Simulation summary

Compound  Symmetry  Case  Method  Remark  Volume [Å³ per atom]  expt.
Si3CGe2  P3m1  at 8 GPa  GGA-PBEsol  -  16.2  -
In6GaAlN8  Pm  at 12 GPa  GFN1-xTB (tight binding)  -  14.4  -
Pd3NiGe2Si2  Pm  -0.75% uniaxial strain along [100]  GGA-PBE  -  15.1  -
Pb2OS  R-3m  -  MACE-MPA-0 (machine-learned potential)  -  22.2  -
RbYOTe  Pmm2  -1.5% biaxial strain in the (001) plane  PET-OMat-S+D3(BJ) (machine-learned potential)  -  32.6  -
HfZr2TiO8  Pmm2  -  SevenNet-0+D3(BJ) (machine-learned potential)  -  10.9  -
B2 CoFe  Pm-3m  -  GGA-PBE  doubtful: the cells may differ in a second way, such as a distortion that only some of them made, so their differences needn't come from the stated change  11.5  volume 11.66 Å³/atom (diffraction)
Dy7Mn4HgGa12  P4/m  -  GGA-PBE  -  20.1  -
Y3TiO6  P-62m  -  r²SCAN  -  17.1  -
B2 MnPd  Pm-3m  -1% uniaxial strain along [001]  GGA-PBEsol  -  14.3  unstrained MnPd (Pm-3m): volume 15.63 Å³/atom (diffraction)
Cd3Zn2S4Se  R3m  -  Stillinger-Weber (force field)  -  23.2  -
FeLi3  Pm-3m  -  GGA-PBE  -  15.3  -